## Sr3TiFe2O9 (P4/mmm), +1.6% uniaxial strain along [110]
PBEsol results
volume: 11 Å³ per atom

## Ir₄Fe₅ (I4/mmm, #139), +1.2% shear strain between [110] and [001]
PBEsol results
remark: not the ground state
calculated band gap: 0.0 eV

## NaKPo (P4/nmm, #129)
r2SCAN results
electron effective mass: 0.19 electron masses

## RuCo₂Ti₃Si₃ (Amm2, #38)
r2SCAN results
remark: doubtful: two programs disagree under PBEsol
extinction coefficient at 589 nm: 3.570

## cubic inverse perovskite Sr₃SiO
MACE-MPA-0 (machine-learned potential) results
longitudinal speed of sound in a polycrystal: 4.830 km/s
transverse speed of sound in a polycrystal: 2.995 km/s
elastic Debye temperature: 333.2 K

## Pt₃V₂ (I4/mmm, #139)
PET-OMAD-S (machine-learned potential) results
elastic constant C44: 122.1 GPa
Poisson's ratio (Hill average): 0.294
longitudinal speed of sound in a polycrystal: 5.063 km/s
transverse speed of sound in a polycrystal: 2.736 km/s
elastic Debye temperature: 377.2 K

## SiNH₆F (R3m, #160)
r2SCAN+D3(BJ) results
volume: 10 Å³ per atom

## KSbSeTe (R3m, #160)
LDA results
electron effective mass: 0.14 electron masses

## manganese(II) antimonate (P3̄1m, #162)
HSE06 results
magnetic moment: 0.6 μB per atom
expt.: saturation moment per atom 0.5444 μB (powder, in a saturating field, 2.4 K, pulsed-field magnetisation up to 25 T)

## Os2PO5 (I41/amd)
r2SCAN results
density: 8.683 g/cm³
mean distance to the nearest neighbour: 1.742 Å
lattice constant a: 5.426 Å
mean distance from the Os site to its 6 nearest neighbours: 2.107 Å

## Pd₉FeTi₂ (P4/mmm, #123)
EAM (force field) results
remark: without LO-TO splitting
highest zone-center phonon: 253 cm⁻¹

## TaZn₂N₃ (C2/m, #12)
SevenNet-0 (machine-learned potential) results
lowest optical phonon at the zone centre (negative if imaginary): 32.54 cm⁻¹

## Sc₄GeSe₃ (P2/c, #13)
PBEsol results
formation energy: -1.5 eV per atom

## NiCo₂Fe₃Mn₆ (Cm, #8), +1% biaxial strain in the (001) plane
r2SCAN results
density of states within about 0.4 eV of the Fermi level: 1.290 states/eV per atom
energy relative to the unstrained cell: 3.362 meV/atom
mean in-plane stress, positive in tension: 5.120 GPa

## wurtzite manganous sulfide, at 3 GPa
HSE06 results
remark: not the ground state; doubtful
calculated band gap: 1.4 eV

## cadmium hafnate (R3̄, #148)
LDA results
volume: 13 Å³ per atom